compound, space group, system, functional, remark, highest zone-center phonon frequency [cm-1], experiment
In4NP3, "R3m, no. 160", biaxially strained by +3% in the (0001) plane, DFT (PBEsol), without LO-TO splitting, 487, -
AgTi2, "I4/mmm, no. 139", "-1.5% [001] uniaxial strain, lateral dimensions fixed", DFT (r2SCAN), without LO-TO splitting, 303, -
CdRu2V, "Fm-3m, no. 225", at 10 gigapascals, PET-MAD-S 1.6 (machine-learned potential), without LO-TO splitting, 243, -
chalcopyrite silver thiogallate, -, biaxially strained by -3% in the (110) plane, PET-OMat-S (machine-learned potential), without LO-TO splitting, 354, unstrained AgGaS2 (I-42d): highest zone-centre phonon = 368.3 cm⁻¹ (E(TO) mode)
rhombohedral graphite (C), R-3m, -2.4% biaxial strain in the (0001) plane, r²SCAN+rVV10, without LO-TO splitting, 1737, "unstrained C (diamond, Fd-3m): highest zone-centre phonon = 1332 cm⁻¹ (single crystal, T2g, Raman)"
CaCu2SiS4, I-42m, -0.8% uniaxial strain along [100], SevenNet-l3i5 (machine-learned potential), without LO-TO splitting, 489, -
AuCd-type PtMo, -, "ε_[001] = +0.5%, uniaxial", PET-MAD-S 1.6 (machine-learned potential), without LO-TO splitting, 213, -
Hf2RuCu, Fm-3m, -1.6% uniaxial strain along [110], PET-OMAD-S (machine-learned potential), without LO-TO splitting, 162, -
AlCd2KS4, "I-42m, no. 121", -, DFT (PBEsol), without LO-TO splitting, 450, -
Ag2Au3, "Immm, no. 71", -, SevenNet-0 (machine-learned potential), without LO-TO splitting, 119, -
Mo4HfSc, "F-43m, no. 216", -, hybrid DFT (HSE06), without LO-TO splitting, 318, -
TaHf3O, "Pm-3m, no. 221", "ε_[110] = +3%, uniaxial", DFT (r2SCAN), without LO-TO splitting, 512, -
ordered In0.75Al0.25Sb, "Pm, no. 6", -, DFT (r2SCAN), without LO-TO splitting, 298, -
CdI2-type hafnium diselenide, -, at 2 gigapascals, r²SCAN+D3(BJ), without LO-TO splitting, 228, -
RuRh, "Pm-3m, no. 221", -, HSE12, doubtful; without LO-TO splitting, 144, -
InLa7, "Fm-3m, no. 225", -, AM05, without LO-TO splitting, 121, -
tetragonal diiron boride, -, at 16 gigapascals, DFT (r2SCAN), without LO-TO splitting, 630, -
NaYW2O8, I-4, on the lattice of NaBiW2O8, DFT (PBEsol), without LO-TO splitting, 896, -
CsRbSn2O3, C2, -, MACE-MPA-0 (machine-learned potential), without LO-TO splitting, 561, -
rock-salt barium oxide, -, at 0.5 gigapascals, DFT (r2SCAN), without LO-TO splitting, 109, BaO (Fm-3m) at ambient pressure: highest zone-centre phonon = 146 cm⁻¹ (infrared TO mode)
MoTaZrSi6, "P2, no. 3", -, PET-OMAD-S (machine-learned potential), without LO-TO splitting, 396, -
ordered MgZn0.25Cd0.75Al, "P-43m, no. 215", -, DFT (r2SCAN), without LO-TO splitting, 255, -
AuNb5, "P4/mmm, no. 123", -, DFT (PBEsol), without LO-TO splitting, 225, -
InSnRbBr4Cl2, "C2, no. 5", biaxially strained by -0.8% in the (001) plane, DFT (PBEsol), without LO-TO splitting, 232, -
Al3PdIr2Ti3, "P-62m, no. 189", -, hybrid DFT (HSE06), without LO-TO splitting, 379, -
ordered Cd0.2Zn0.8Se0.8Te0.2, "R3m, no. 160", at 2 gigapascals, DFT (PBEsol), without LO-TO splitting, 238, -
Li2LaO6I, R-3, at 8 GPa, DFT (PBEsol), without LO-TO splitting, 752, -
Zn2BeCdS4, "P3m1, no. 156", in the unit cell of MgBeZn2S4, LC-ωPBE, without LO-TO splitting, 642, -
AlB4N5, "I-4m2, no. 119", biaxially strained by -0.75% in the (001) plane, DFT (r2SCAN), without LO-TO splitting, 1226, -
titanium trisulfide, "Cmcm, no. 63", biaxially strained by +0.75% in the (010) plane, DFT-LDA, without LO-TO splitting, 546, "unstrained TiS3 (type B, P21/m): highest zone-centre phonon = 559 cm⁻¹ (Ag diatomic stretching mode, Raman scattering)"
Nb2TiSi6, "C222, no. 21", -, PET-MAD-S 1.6 (machine-learned potential), without LO-TO splitting, 383, -
GaPtCa2O6, "R-3, no. 148", at 8 gigapascals, MACE-MPA-0 (machine-learned potential), without LO-TO splitting, 704, -